DFT results

compound, space group, system, theory, remark, result, experiment
NbTi3O8, Cmmm, -, DFT (PBEsol), -, average DOS within approximately ±0.4 eV of the Fermi level 0.482 states/eV per atom, -
Ti₂Ni₂SnSi, "Pmn2₁, no. 31", -, r2SCAN meta-GGA, -, average DOS within approximately ±0.4 eV of the Fermi level 0.548 states/eV per atom, -
Pd₃Ni₅, "Pm, no. 6", "Co substituting for Pd (CoPd) (next to 4 Ni and 8 Pd), 8.33% Co doping", DFT (PBEsol), -, average DOS within approximately ±0.4 eV of the Fermi level 1.581 states/eV per atom; spin polarization P close to the Fermi level -66.88 %; net spin magnetic moment per cell 19.53 Bohr magnetons; maximum spin magnetic moment on a single atom 1.998 Bohr magnetons, -
Hf₂ZrCN₂, "I4/mmm, no. 139", "Mo substituting for Zr (MoZr), substitution level 1/5", DFT (PBE), -, average DOS within approximately ±0.4 eV of the Fermi level 0.256 states/eV per atom, -
MoSi₄C₅, "R3m, no. 160", "N substituting for C (NC) (site 1 of 5), 6.67% N doping", DFT (PBE), "doubtful: the average over energy may be far from the value at the Fermi level itself, and can even change the other way", average DOS within approximately ±0.4 eV of the Fermi level 0.204 states/eV per atom, -
Hf2S2SeTe, P3m1, -, r2SCAN meta-GGA, doubtful, average DOS within approximately ±0.4 eV of the Fermi level 0.176 states/eV per atom, -
Fe₄Co, "R3̄m, no. 166", -, revPBE, -, average DOS within approximately ±0.4 eV of the Fermi level 0.591 states/eV per atom; spin polarization P close to the Fermi level -15.25 %; maximum spin magnetic moment on a single atom 2.609 Bohr magnetons, -
rock-salt YS, -, -, AM05, -, average DOS within approximately ±0.4 eV of the Fermi level 0.436 states/eV per atom; Hill-averaged shear modulus GH 47.19 GPa; E_VRH 122.6 GPa; c11 261.6 GPa; c12 21.85 GPa; c44 22.30 GPa, "shear modulus 48.9 GPa (from the elastic constants, on a single crystal), Young's modulus 125.5 GPa (single crystal, isotropic average of ultrasonic single-crystal elastic constants), C11 250 GPa, C12 20 GPa, C44 30 GPa"
PtFeCo₃Ni₃, "C2/m, no. 12", -, DFT (PBEsol), -, average DOS within approximately ±0.4 eV of the Fermi level 1.089 states/eV per atom; spin polarization P close to the Fermi level -58.41 %; maximum spin magnetic moment on a single atom 2.812 Bohr magnetons; enthalpy of mixing ΔH_mix from the Fm3̄m end members PtFeNi₆ and PtFeCo₆ -0.860 meV atom⁻¹, -
LuZrPt₄, "C2/m, no. 12", -, DFT (PBEsol), -, average DOS within approximately ±0.4 eV of the Fermi level 0.695 states/eV per atom, -
Sn₃Ge₃P₂N₆, "P6̄, no. 174", -, revPBE, -, average DOS within approximately ±0.4 eV of the Fermi level 0.165 states/eV per atom, -
C15 ZrV2, Fd-3m, "neutral V vacancy, 24-atom cell", r2SCAN meta-GGA, doubtful, average DOS within approximately ±0.4 eV of the Fermi level 1.618 states/eV per atom, -
beta-SrSi₂, -, -, TPSS, -, average DOS within approximately ±0.4 eV of the Fermi level 0.293 states/eV per atom, -
1T-TiSe₂, -, "As substituting for Se (AsSe), 5.56% As doping", vdW-DF-C09, -, average DOS within approximately ±0.4 eV of the Fermi level 0.297 states/eV per atom, -
WMoPt2, Pmm2, "Au substituting for Pt (site 1 of 2), 12.5% Au", rVV10, -, average DOS within approximately ±0.4 eV of the Fermi level 0.657 states/eV per atom, -
TaSiC₂, "P3m1, no. 156", "vanadium substituting for Ta (site 2 of 2), 25% V doping", DFT (PBE), -, average DOS within approximately ±0.4 eV of the Fermi level 0.285 states/eV per atom, -